Compound	Space group	Theory	Volume [Å³ per atom]	measured
K4PbO3	P-1	DFT (PBEsol)	22.6	K4PbO3 (Pbca): volume = 21.81 Å³/atom (diffraction)